DFT results

Compound	Symmetry	System	Theory	Volume per atom [Å^3/atom]	measured
AuPt4Hf5	P4/mmm, No. 123	-	HSE06 hybrid DFT	18.6	-
OsRb4O4	C2/m, No. 12	-	MACE-MPA-0+D3(BJ) (machine-learned potential)	21.6	-
Ti5Ga	Cmmm	-	MACE-MPA-0 (machine-learned potential)	16.7	-
Pb2Sn2Zn2Ba3	Cm, No. 8	-	r2SCAN meta-GGA	33.8	-
Sn3ZrS7Te	P3m1, No. 156	-	rev-vdW-DF2	24.0	-
LaCo2Ge2	I4/mmm	-	PET-OMat-S (machine-learned potential)	17.3	-
NiCuAl2	P4/mmm	-1% biaxial strain in the (001) plane	DFT (PBEsol)	12.2	-
Cu2Ge2PBi3	C2, No. 5	-	PET-MAD-S 1.6 (machine-learned potential)	26.1	-
Al8As7Sb	I-42m	-	MACE-MPA-0 (machine-learned potential)	24.0	-
In2CuAg2Pd	P3m1, No. 156	-	r2SCAN meta-GGA	17.3	-
AuPd	R-3m, No. 166	-	PET-OMAD-S (machine-learned potential)	15.7	-
GaY	Cmcm, No. 63	-	optB88-vdW	23.9	volume 23.79 Å³/atom (diffraction)